DFT results

BiGaO4 (space group P2/c)
functional: HSE06
magnetic moment: 0.00 μB/atom

HfMoSb4 (space group Cm)
functional: r²SCANh
magnetic moment: 0.00 μB/atom

Zr2Ge (space group I4/mcm)
functional: r2SCAN
magnetic moment: 0.00 μB/atom

AlTiN2 (space group R-3m)
functional: r2SCAN
magnetic moment: 0.00 μB/atom

MnSb2F12 (space group P-1)
functional: r²SCAN+rVV10
remark: the magnetic order is undecided
magnetic moment: 0.33 μB/atom

LiCaBr3 (space group P2_1/m)
functional: r²SCAN+rVV10
magnetic moment: 0.00 μB/atom

Lu2MnSn2 (space group P4/mbm)
functional: r2SCAN
magnetic moment: 0.00 μB/atom

TiCoSi (space group Pnma)
functional: r2SCAN
magnetic moment: 0.28 μB/atom

ZnAlON (space group Pca2_1)
functional: r2SCAN
magnetic moment: 0.00 μB/atom

Pd3In7 (space group Im-3m)
functional: r2SCAN
magnetic moment: 0.00 μB/atom

AgVI3 (space group Pnma)
functional: r2SCAN
remark: the magnetic order is undecided
magnetic moment: 0.60 μB/atom

NdFe2Ge2 (space group I4/mmm)
functional: r2SCAN
remark: 4f moments left out
magnetic moment: 1.07 μB/atom
experiment: saturation moment per atom 0.64 μB (in a saturating field, along c, 2 K, SQUID magnetisation at 55 kOe)

Ba4Ti3O10 (space group I4/mmm)
functional: r²SCAN+rVV10
magnetic moment: 0.00 μB/atom

ScI2Cl (space group C2/m)
functional: r²SCAN+rVV10
magnetic moment: 0.00 μB/atom

NbPt6Ga (space group Fm-3m)
functional: r2SCAN
magnetic moment: 0.00 μB/atom

Ga2GeTe (space group I-42d)
functional: r²SCAN+rVV10
magnetic moment: 0.00 μB/atom

LiGe3SbTe5 (space group Cm)
functional: r2SCAN
magnetic moment: 0.00 μB/atom

YNbGe (space group P4/nmm)
functional: revTPSS
remark: the magnetic order is undecided
magnetic moment: 0.19 μB/atom

monoclinic LaTaO4 (space group P21/c)
functional: r2SCAN
magnetic moment: 0.00 μB/atom

fcc La
functional: r2SCAN
magnetic moment: 0.00 μB/atom

Sr3Pd4As4 (space group Pmmm)
functional: r2SCAN
magnetic moment: 0.00 μB/atom

monoclinic ScOF (space group P21/c)
functional: r2SCAN
magnetic moment: 0.00 μB/atom

bcc SF6 (space group Im-3m)
functional: r²SCAN+rVV10
magnetic moment: 0.00 μB/atom

V8Co (space group R-3)
functional: r2SCAN
remark: the magnetic order is undecided
magnetic moment: 0.08 μB/atom

Fe10GaB3 (space group Fm-3m)
functional: r2SCAN
magnetic moment: 1.68 μB/atom

V3GaN (space group Cmcm)
functional: r2SCAN
remark: the magnetic order is undecided
magnetic moment: 0.00 μB/atom

Ti5CO2N2 (space group R-3m)
functional: r2SCAN
remark: the magnetic order is undecided
magnetic moment: 0.00 μB/atom

NaSi2N3 (space group Cmc2_1)
functional: r²SCAN+rVV10
magnetic moment: 0.00 μB/atom

BaIn2C2 (space group P-3m1)
functional: r2SCAN
magnetic moment: 0.00 μB/atom

La3Al2Ge2 (space group Immm)
functional: r2SCAN
magnetic moment: 0.00 μB/atom

rock salt SrTe (space group Fm-3m)
functional: r2SCAN
magnetic moment: 0.00 μB/atom

CaCu2O4 (space group I4_1/a)
functional: r2SCAN
magnetic moment: 0.00 μB/atom